Calculated properties

At the rev-vdW-DF2 level, Pt2TeCl2 (space group Imm2) shows a ΔH_f of -0.34 eV atom⁻¹. According to r²SCAN, FeCa2N2 (space group C2/m, monoclinic) has a ΔH_f of -0.90 eV atom⁻¹. At the r²SCAN level, GaCo2Mn2 (space group R-3m, rhombohedral) shows a ΔH_f of -0.18 eV atom⁻¹. At the r²SCAN level, ZnZr2Sb3 (space group P-4m2, tetragonal) shows a ΔH_f of -0.60 eV atom⁻¹. According to r²SCAN+rVV10, NaBeP (space group P213) has a ΔH_f of -0.41 eV atom⁻¹. According to r²SCAN+rVV10, CoOF (space group Pca21, orthorhombic) has a ΔH_f of -1.69 eV atom⁻¹. At the r²SCAN level, Ag3BO3-II (space group R-3c, rhombohedral) shows a ΔH_f of -0.99 eV atom⁻¹. At the r²SCAN+rVV10 level, CaNi3 (space group P63/mmc) shows a ΔH_f of -0.01 eV atom⁻¹. According to r²SCAN+U, Fe3Pb8F24 (space group P-1, triclinic) has a ΔH_f of -2.61 eV atom⁻¹. According to r²SCAN+U+rVV10, FePb3As8O24 (space group P2/m, monoclinic) has a ΔH_f of -1.46 eV atom⁻¹. At the r²SCAN+U level, ReVBr3Cl3 (space group P3, trigonal) shows a ΔH_f of -0.95 eV atom⁻¹. At the r²SCAN level, CdHg2S3 (space group C2, monoclinic) shows a ΔH_f of -0.41 eV atom⁻¹. At the r²SCAN level, CoBO3 (space group R-3c, rhombohedral) shows a ΔH_f of -1.89 eV atom⁻¹. According to GGA-PBEsol, Ta5Ge3C (space group P63/mcm) has a ΔH_f of -0.51 eV atom⁻¹. According to GGA-PBE, ReK2Br6 (space group P21/c, monoclinic) has a ΔH_f of -1.00 eV atom⁻¹. In experiments on ReK2Br6 (Fm-3m), the formation enthalpy is -1036 kJ/mol (solution thermochemistry). At the r²SCAN+rVV10 level, Mn3NaO6 (space group Cmcm, orthorhombic) shows a ΔH_f of -2.09 eV atom⁻¹.